Computed values

With SevenNet-l3i5 (machine-learned potential), we obtain for Ca4HgPb2 (R-3m) (remark: without LO-TO splitting) a highest optical phonon frequency at Γ of 145 1/cm.
With MACE-MPA-0 (machine-learned potential), we obtain for tetragonal TiNbCu8 (P4/m) (remark: without LO-TO splitting) a highest optical phonon frequency at Γ of 232 1/cm.
With PET-MAD-S 1.6 (machine-learned potential), we obtain for monoclinic CaLaAlS4 (P2_1/m) (remark: without LO-TO splitting) a highest optical phonon frequency at Γ of 487 1/cm.
With PBEsol, we obtain for monoclinic AgAu3Sb (C2/c) (remark: without LO-TO splitting) a highest optical phonon frequency at Γ of 140 1/cm.
With PBEsol, we obtain for tetragonal MoSiC2 (P-4m2) (at 5 GPa) (remark: without LO-TO splitting) a highest optical phonon frequency at Γ of 738 1/cm.
Calculations on orthorhombic Rh6Zn3Al2Ga (Cmmm) with PET-OMat-S (machine-learned potential) (remark: without LO-TO splitting) yield a highest optical phonon frequency at Γ of 316 1/cm.
With MACE-MPA-0 (machine-learned potential), we obtain for BaAg4Se3 (Cmcm) (remark: without LO-TO splitting) a highest optical phonon frequency at Γ of 172 1/cm.
Calculations on Mo4AlSn (I422) with MACE-MPA-0 (machine-learned potential) (remark: without LO-TO splitting) yield a highest optical phonon frequency at Γ of 337 1/cm.
With PET-MAD-S 1.6 (machine-learned potential), we obtain for monoclinic KBrCl6 (C2/m) (remark: without LO-TO splitting) a highest optical phonon frequency at Γ of 469 1/cm.
Calculations on ZrB12 (Fm-3m) (+2.4% biaxial strain in the (111) plane, other dimensions held) with CHGNet 0.3.0 (machine-learned potential) (remark: without LO-TO splitting) yield a highest optical phonon frequency at Γ of 910 1/cm. In experiments on unstrained ZrB12 (Fm-3m), the highest zone-centre phonon is 1090 cm⁻¹ (single crystal, polarised Raman scattering).
Calculations on WRhCoCu (F-43m) with MACE-MPA-0 (machine-learned potential) (remark: without LO-TO splitting) yield a highest optical phonon frequency at Γ of 196 1/cm.
With SevenNet-l3i5 (machine-learned potential), we obtain for tetragonal Na2TlPSe4 (I-42m) (remark: without LO-TO splitting) a highest optical phonon frequency at Γ of 386 1/cm.
Calculations on cubic ZrRuCoIn (F-43m) with MACE-MPA-0 (machine-learned potential) (remark: without LO-TO splitting) yield a highest optical phonon frequency at Γ of 197 1/cm.
With r2SCAN+D3(BJ), we obtain for anti-CdCl2-type Cs2O (+3% biaxial strain in the (0001) plane) (remark: doubtful: it relaxed to a cell whose proportions differ from the given one's by over 8%; without LO-TO splitting) a highest optical phonon frequency at Γ of 255 1/cm.
Calculations on monoclinic Ba4Sn2Sb5 (P2/m) with PET-OMat-S (machine-learned potential) (remark: without LO-TO splitting) yield a highest optical phonon frequency at Γ of 146 1/cm.
With PBEsol, we obtain for Sc2N3 (P-3m1) (remark: doubtful; without LO-TO splitting) a highest optical phonon frequency at Γ of 473 1/cm.